Task: estimate the DFT-PBEsol result for cubic cadmium sulfide (space group F-43m) (+2% biaxial strain in the (111) plane).
Answer: computed energy band gap 0.84 eV
Measurements on unstrained CdS (F-43m) find a band gap of 2.5 eV.

Q: What does DFT-PBEsol give for In2AlN3 (space group P-3m1) (-2.4% uniaxial strain along [0001])?
A: The cell parameter a is 3.164 angstrom, the cell parameter along the c axis is 7.611 angstrom, the calculated density is 7.517 g/cm^3, the average nearest-neighbor distance ⟨dNN⟩ is 2.193 angstrom, the shortest N nearest-neighbour distance is 2.117 angstrom and the longest N bond length in the first coordination shell is 2.296 angstrom.

Task: estimate the DFT (LDA) result for BeZn2S3 (space group P3m1) (+3% biaxial strain in the (10-10) plane).
Answer: atomic volume 17.6 Å^3/atom

Q: What does DFT-PBEsol give for tungsten (-2% biaxial strain in the (111) plane)?
A: The phonon-induced electrical resistivity parallel to the basal plane at 300 K is 4.745 uOhm cm, the ρph(300 K) along c is 4.915 uOhm cm, the λep is 0.299 and the electron mean free path λ (300 K) is 17.77 nm.
Measurements on unstrained W (Im-3m) find a resistivity of 5.51 μΩ cm (293 K, wire) and an electron–phonon coupling constant of 0.26 (femtosecond pump-probe reflectivity). Measurements on unstrained W (body-centered cubic, Im-3m) find a resistivity of 5.5 μΩ cm.

Q: What does DFT-PBEsol give for InAlPAs (space group P3m1) (+0.75% biaxial strain in the (0001) plane)?
A: The cell parameter a is 4.106 angstrom, the cell parameter along the c axis is 6.666 angstrom, the calculated density is 4.225 g/cm^3, the average nearest-neighbor distance ⟨dNN⟩ is 2.441 angstrom, the shortest Al nearest-neighbour distance is 2.369 angstrom and the longest Al bond length in the first coordination shell is 2.494 angstrom.

Q: What does DFT-r2SCAN give for Hf2CuAl (space group P4/mmm) (on the lattice of Ti2CuAl)?
A: The mean density of states in a window of roughly ±0.2 eV centred on EF is 0.476 states/eV per atom, the ⟨vF⟩ is 4.653 10⁵ m/s, the Voigt–Reuss–Hill shear modulus is 90.14 GPa, the Hill-averaged Young's modulus is 237.0 GPa, the single-crystal elastic constant C11 is 303.4 GPa and the single-crystal elastic constant C12 is 149.3 GPa.

Task: estimate the DFT-PBEsol result for magnesium cyanamide (space group R-3m).
Answer: compression modulus 102 GPa

Task: estimate the DFT-r2SCAN result for MoZr2C2N (space group P3m1).
Answer: basal-plane ρλ 14.42 10⁻¹⁶ Ω m², c-axis resistivity scaling figure of merit (ρ0λ) 33.42 10⁻¹⁶ Ω m², Hill-averaged Poisson ratio 0.238, longitudinal sound speed in the polycrystalline material 8.066 km/s, vt (polycrystal) 4.729 km/s and Debye temperature from elastic constants 684.1 K

Q: What does PBEsol on HSE06 bands + SOC give for InBPSb (space group R3m)?
A: The one-third of the trace of the electron mobility tensor at 300 K is 283.3 cm2/V·s, the basal-plane electron mobility at 300 K is 260.4 cm2/V·s, the mobility of electrons parallel to the c axis at T = 300 K is 329.3 cm2/V·s, the directionally averaged electron mobility in the plane of the applied strain at T = 300 K is 260.4 cm2/V·s, the electron mobility perpendicular to the strained plane at 300 K is 329.3 cm2/V·s and the directionally averaged hole mobility at 300 K is 896.1 cm2/V·s.

Q: What does DFT-PBEsol give for D022 TaAl3 (space group I4/mmm) (-1.2% biaxial strain in the (110) plane) (remark: doubtful)?
A: The λep is 0.114 and the electron mean free path λ (300 K) is 33.10 nm.

Task: estimate the DFT-r2SCAN result for fcc Ir (space group Fm-3m) (+3.6% shear strain between [001] and [110]).
Answer: bulk resistivity at room temperature 4.9 uOhm cm
As measured, unstrained Ir (Fm-3m) has a resistivity of 5.3 μΩ cm (298 K, near room temperature).

Task: estimate the DFT (LDA) result for HfPtSi (space group F-43m).
Answer: hole effective mass mh* harmonically averaged over directions 0.440 mₑ

Q: What does DFT-PBEsol give for HfTiC2 (space group I41/amd)?
A: The calculated density is 9.347 g/cm^3, the average nearest-neighbor distance ⟨dNN⟩ is 2.198 angstrom, the cell parameter a is 4.470 angstrom, the cell parameter along the c axis is 8.905 angstrom and the mean distance d_avg of the 6 nearest atoms from the Ti site is 2.219 angstrom.

Q: What does DFT-PBEsol give for NbRuRhCu (space group P4mm)?
A: The compression modulus is 245 GPa.

Task: estimate the PET-MAD-S 1.6 (machine-learned potential) result for Nb2Mo (space group P-3m1).
Answer: Voigt–Reuss–Hill shear modulus 38.37 GPa, Hill-averaged Young's modulus 105.2 GPa, single-crystal elastic constant C11 178.9 GPa, single-crystal elastic constant C12 109.2 GPa, single-crystal elastic constant C13 116.5 GPa and single-crystal elastic constant C33 181.6 GPa

Task: estimate the PET-OMAD-S (machine-learned potential) result for antifluorite sodium selenide.
Answer: isotropic average of the lattice thermal conductivity tensor at 300 K 3.447 W/m-K and mean κ_lat of the monoisotopic crystal at T = 300 K 3.478 W/m-K

Q: What does MACE-MPA-0 (machine-learned potential) give for Heusler ZrCu2Al (space group Fm-3m)?
A: The compression modulus is 135 GPa.

Q: What does DFT-PBEsol give for CuAu-ordered GaAlN2 (space group P-4m2) (+1% biaxial strain in the (001) plane, other dimensions held)?
A: The computed energy band gap is 2.64 eV.

Task: estimate the DFT-PBEsol result for rock-salt CaTe (space group Fm-3m).
Answer: cell parameter a 6.292 angstrom, calculated density 4.472 g/cm^3, average nearest-neighbor distance ⟨dNN⟩ 3.146 angstrom, shortest Ca nearest-neighbour distance 3.146 angstrom and longest Ca bond length in the first coordination shell 3.146 angstrom
Experimentally, it has a = 6.35 Å (NaCl type, 298 K) and a density of 4.33 g/cm³ (B1).

Task: estimate the DFT (LDA) result for LiGaGe (space group P63mc).
Answer: computed energy band gap 0.00 eV

Task: estimate the DFT-PBE result for ZrNbC2 (space group P-3m1).
Answer: computed energy band gap 0.00 eV

Q: What does DFT-PBEsol give for ZrAgCuAl (space group P4mm)?
A: The single-crystal elastic constant C13 is 114.5 GPa, the single-crystal elastic constant C33 is 147.4 GPa, the single-crystal elastic constant C44 is 83.63 GPa, the intraband plasma frequency ωp (isotropic average) is 5.034 eV, the in-plane Drude plasma frequency is 4.998 eV and the Drude plasma frequency for light polarized along c is 5.104 eV.

Task: estimate the DFT-PBEsol result for Ga2BP3 (space group P3m1).
Answer: single-crystal elastic constant C13 48.31 GPa, single-crystal elastic constant C33 239.7 GPa, single-crystal elastic constant C44 59.42 GPa, Hill-averaged Poisson ratio 0.233, empirically predicted hardness HV 9.858 GPa and longitudinal sound speed in the polycrystalline material 6.910 km/s

Q: What does PBE0 give for zinc-blende ZnS (space group F-43m)?
A: The computed energy band gap is 4.16 eV.
When it is measured, the band gap is 3.7 eV (sphalerite, 0 K).